Crystal & Symmetry & System & Functional & Result & lab value \\
\hline
ReMnB$_4$ & No. 187 & - & PBE & cell volume per atom 8.5 Å^3/atom & - \\
LiPt2Be & P4/mmm & - & r2SCAN & calculated band gap 0.00 eV & - \\
Mn2SnAs2 & P-3m1 & - & r2SCAN+rVV10 & ΔH$_f$ -0.23 eV/atom & - \\
C14 MgIr$_2$ & - & - & PBEsol, at 300 K with vibrations & mean atomic volume at T = 300 K from the PBEsol functional with lattice vibrations 16.14 Å^3/atom & volume 16.17 Å³/atom (diffraction) \\
AuI$_2$Br & No. 140 & - & HSE06 & calculated band gap 1.09 eV & - \\
In$_3$SbTe$_3$ & No. 160 & temperature: 300, bands: hse06, carriers: holes, doping: 19 & phonons at Γ and the response to a field (r2SCAN+rVV10) & total (electronic + ionic) dielectric constant passed to AMSET 14.3; effective phonon energy for polar optical scattering 17 meV & - \\
CdCN$_2$ & No. 166 & - & r2SCAN, of the electrons alone, at long wavelengths & birefringence δ 0.653; index of refraction 2.039 & - \\
Al$_2$TeS$_4$ & No. 136 & - & r2SCAN+rVV10 & cell volume per atom 24.0 Å^3/atom & - \\
CsBaNiGa & No. 63 & - & r2SCAN & theoretical density 3.72 g/cm3; cohesive energy per atom 2.77 eV/atom; density of states at the Fermi level 0.865 per eV per atom & - \\
SrIn$_3$Sn$_2$ & No. 65 & - & r2SCAN & theoretical density 6.60 g/cm3; signed distance to the hull of all other phases (positive above) 112 meV atom⁻¹; cohesive energy per atom 2.81 eV/atom; density of states at the Fermi level 0.47 per eV per atom & - \\
K$_2$PdH$_2$ & No. 43 & gap: HSE06, wavelength: 589, thickness: 500 & r2SCAN with independent particles and HSE06's gap & polarization anisotropy of the absorption onset 0.42 eV; optical absorption coefficient α at 589 nm 0.00 per μm; theoretical maximum solar cell efficiency for a film 500 nm thick 14.2 %; electronic contribution to the relative permittivity at the independent-particle level 3.99 & - \\
SnI$_2$Cl$_6$ & No. 87 & - & optB86b-vdW & ΔH$_f$ -0.67 eV/atom & - \\
RbPbI$_3$ & No. 62 & - & r2SCAN+rVV10 & mean refractive index change per unit pressure 63.30 10⁻³ per GPa; largest stress-optical coefficient 76.56 per TPa; maximum M$_2$ (longitudinal acoustic mode) 160.2 10⁻¹⁵ s³/kg; maximum Brillouin figure of merit n⁷p²/(ρv) 1233 10⁻⁹ m² s/kg & - \\
Mg$_2$Be$_2$As$_3$ & No. 166 & - & r2SCAN & net spin moment 0.00 μ_B/atom & - \\
Ba$_2$ReO$_5$(CN) & No. 99 & - & r2SCAN+rVV10 & ΔH$_f$ -1.92 eV/atom & - \\
Li$_9$Ag$_3$Sb$_4$ & No. 215 & - & r2SCAN & electron density-of-states effective mass 1.39 m_0; m*$_e$ along the lightest axis 0.61 m_0; maximum directional electron effective mass 0.61 m_0; interband spacing to the next-higher band at the electron band edge 0.07 eV; DOS effective mass m$_d$* for holes 1.96 m_0; effective hole mass m$_h$* along the direction of smallest mass 0.29 m_0 & - \\